Computed values

With r2SCAN+rVV10, we obtain for monoclinic nickel tungsten oxide (remark: without LO-TO splitting) a highest optical phonon frequency at Γ of 878 cm^-1. Experimentally, NiWO4 (P2/c) has a highest zone-centre phonon of 890 cm⁻¹ (wolframite, monoclinic P2/c, powder, Raman spectroscopy).

With BLYP, we obtain for Rh2TiSn (space group I4/mmm) an a-axis length of 4.218 Å and a lattice parameter c of 7.472 Å.

With vdW-DF3-opt2, we obtain for hexagonal Ni5Pr (space group P6/mmm) (remark: 4f moments left out) a local spin moment on Ni of 0.35 μ_B.

With HSEsol, we obtain for Be2(BO3)(OH) (space group Pbca) a high-frequency dielectric constant ε_∞ of 2.52.

Calculations on Zr2SnC MAX phase (space group P63/mmc) with rVV10 yield a G_iso of 78.5 GPa, an orientation-averaged Young's modulus of 195 GPa, a Poisson coefficient ν in the isotropic approximation of 0.242, a stiffness matrix element C11 of 218 GPa, a stiffness matrix element C12 of 63.1 GPa and a stiffness matrix element C13 of 86.8 GPa. In experiments on Zr2SnC (P63/mmc), the Young's modulus is 178 GPa.

With SCAN, we obtain for C15 Rh2Lu an a-axis length of 7.374 Å. In experiments on Rh2Lu (Fd-3m), a = 7.355 Å (diffraction).

With vdW-DF2, we obtain for monoclinic Bi4Pb7Se13 (space group C2/m) a formation enthalpy of -0.52 eV per atom.

Calculations on tetragonal EuLi2GeS4 (space group I-42m) with optB88-vdW yield a cell volume per atom of 20.5 Å³ per atom.

Calculations on NaCl-type caesium fluoride with B3LYP yield an a-axis length of 6.142 Å. In the lab, CsF (Fm-3m) shows a = 6.02 Å (293 K).

With vdW-DF2, we obtain for Fe2VSn (space group Fm-3m) a cell volume per atom of 14.6 Å³ per atom. Experimentally, it has a volume of 13.23 Å³/atom (diffraction).

Calculations on B1 zirconium(IV) carbide with vdW-DF3-opt2 yield an a-axis length of 4.690 Å. Experiment gives it a = 4.689 Å (NaCl type).

With revTPSS, we obtain for huanzalaite (magnesium wolframate) a cell volume per atom of 11.0 Å³ per atom. In experiments on MgWO4 (P2/c), the volume is 11.00 Å³/atom (diffraction).